We ran HSE06 on AlGa₂Zr (space group P4/mmm, #123) and found that its average volume per atom is 17 Å3/atom.

When BaSrSn (space group P4/nmm) is calculated with HSE12, the average volume per atom is 43 Å3/atom.

We ran r²SCAN on ordered Cs₀.₇₅Rb₀.₂₅PbBr₃ (space group Pm, #6) and found that its average volume per atom is 38 Å3/atom.

We ran HSE06 on ThLaN₂I (space group P2₁/m, #11) (P = 3 GPa) and found that its average volume per atom is 25 Å3/atom.

In experiments on unstrained NbGaO4 (C2), the volume is 12.59 Å³/atom (diffraction). We ran PBEsol on NbGaO₄ (space group F-43m, #216) (-0.75% [110] uniaxial strain) and found that its average volume per atom is 25 Å3/atom.

In the lab, unstrained AgTlSe (Pnma) shows a volume of 25.11 Å³/atom (diffraction). We ran r²SCAN on AgTlSe (space group Pnma) (-0.8% biaxial strain in the (010) plane) and found that its average volume per atom is 25 Å3/atom.

When TaNbAg (space group P4/nmm) is calculated with SG4, the average volume per atom is 17 Å3/atom.

We ran HSE06 on WScO₄ (space group Cmmm, #65) and found that its average volume per atom is 11 Å3/atom.